Calculated properties

1. cubic Rb₂LiDyBr₆ [Fm3̄m]: r²SCAN+rVV10 formation energy per atom -2.0 eV atom⁻¹
2. cubic ScZr₃N₄ [Pm3̄m]: r²SCAN formation energy per atom -2.0 eV atom⁻¹
3. NaNiH3 [Pm-3m]: r²SCAN formation energy per atom -0.2 eV atom⁻¹
4. tetragonal TiGeO₃ [I4/m]: r²SCAN+U+rVV10 formation energy per atom -2.4 eV atom⁻¹
5. orthorhombic BiCu₃S₄ [Pmn2₁]: r²SCAN formation energy per atom -0.3 eV atom⁻¹
6. TiF4 [Pnma]: r²SCAN+rVV10 formation energy per atom -3.6 eV atom⁻¹; vs experimental value: formation enthalpy = -1649.3 kJ/mol (298.15 K)
7. tetragonal ThGeTe [I4/mmm]: r²SCAN+rVV10 formation energy per atom -1.1 eV atom⁻¹
8. orthorhombic AgTiF₅ [Immm]: r²SCAN formation energy per atom -3.0 eV atom⁻¹
9. tetragonal Ag₂AlBO₄ [I4̄]: r²SCAN formation energy per atom -1.9 eV atom⁻¹
10. R-Nb₂O₅: r²SCAN formation energy per atom -2.9 eV atom⁻¹; vs experimental value: Nb2O5 (phase not stated): formation enthalpy = -455.2 kcal/mol (298 K, combustion calorimetry)
11. orthorhombic YOF [Pbca]: r²SCAN formation energy per atom -4.2 eV atom⁻¹; vs experimental value: YOF (R-3m): formation enthalpy = -1235 kJ/mol (powder, 298 K, oxide melt drop solution calorimetry)
12. rhombohedral Sr₃(AsO₄)₂ [R3̄m]: r²SCAN formation energy per atom -2.5 eV atom⁻¹; vs experimental value: formation enthalpy = -800.7 kcal/mol (single crystal, 298 K)